GW (G₀W₀@PBE) run on SnSiO4 (space group #65) finished: calculated lowest direct band-gap energy E_dir = 4.394 eV
PBE+rVV10L run on tin selenide (SnSe) (space group #62), on the lattice of SnS finished: calculated lowest direct band-gap energy E_dir = 0.504 eV; vs experiment: unstrained SnSe (orthorhombic layered, Pnma): smallest direct gap = 1.06 eV (single crystal, 300 K, spectroscopic ellipsometry)
PBE0 run on Ba2TiPbO6 (space group Amm2), +3.6% biaxial strain in the (100) plane finished: calculated lowest direct band-gap energy E_dir = 3.355 eV
HSE06 run on Ge2SSe, atomically thin sheet, +1.5% biaxial strain in its plane finished: calculated lowest direct band-gap energy E_dir = 1.649 eV
rSCAN run on Hf2ZrTiSe8 (space group I-42m) finished: calculated lowest direct band-gap energy E_dir = 0.572 eV
PBEsol run on tin carbide (SnC) (space group #160) finished: calculated lowest direct band-gap energy E_dir = 0.895 eV
PBEsol0 run on Y2CdSe4 (space group #227), at 2 GPa finished: calculated lowest direct band-gap energy E_dir = 2.021 eV
r2SCAN+rVV10 run on SnGeO3 (space group R32) finished: calculated lowest direct band-gap energy E_dir = 0.550 eV
GW (G₀W₀@PBE) run on Sb2SSeTe (space group #160) (remark: doubtful: the step to a band edge, which was taken from another method's bands, may not hold here) finished: calculated lowest direct band-gap energy E_dir = 0.285 eV
r2SCAN run on PbGeO2 (space group #36) finished: calculated lowest direct band-gap energy E_dir = 2.105 eV
optB88-vdW run on AlGaO3 (space group #161) finished: calculated lowest direct band-gap energy E_dir = 3.655 eV; vs experiment: AlGaO3 (alloy, R-3c): band gap = 6.45 eV (film, XPS energy-loss onset)
PBE0@PBE run on MgAg6Cl8 (space group #225), -1.6% biaxial strain in the (110) plane finished: calculated lowest direct band-gap energy E_dir = 3.327 eV